Calculated properties

formula; symmetry; expt.; theory; heat of formation [eV atom⁻¹]
Y4PdBr5; C2/m; -; optB86b-vdW; -1.46
tetragonal PmPaO₄; I4₁/amd; -; r²SCAN; -3.98
orthorhombic FeOF; Cmcm; -; r²SCAN+U; -2.04
monoclinic Rb₃LuO₃; C2/m; -; HSE06; -1.92
cubic Sc₄Pd₃Sb₄; P-43m; -; GGA-PBE; -0.97
4H-CdI₂; P6₃mc; CdI2 (hexagonal): formation enthalpy -203.3 kJ/mol, or -0.7024 eV/atom (298 K); HSE06+D3; -0.68
orthorhombic NpCoGe; Pnma; -; r²SCAN; -0.49
high-temperature cubic RbClO₄; -; RbClO4 (Pnma): formation enthalpy -103.87 kcal/mol (298 K); r²SCAN; -0.71
monoclinic Ca₂ScOsO₆; P2₁/c; -; r²SCAN; -2.79
monoclinic ThTi₂O₆; C2/c; ThTi2O6 (C2/m): formation enthalpy -3097 kJ/mol, or -3.566 eV/atom (298 K, oxide melt drop solution calorimetry); r²SCAN; -3.61
KNiO2; Pmmn; -; r²SCAN+U; -1.16
hexagonal CrF₃; P6/mmm; CrF3 (R-3c): formation enthalpy -265.2 kcal/mol, or -2.875 eV/atom (298 K); r²SCAN+U; -3.02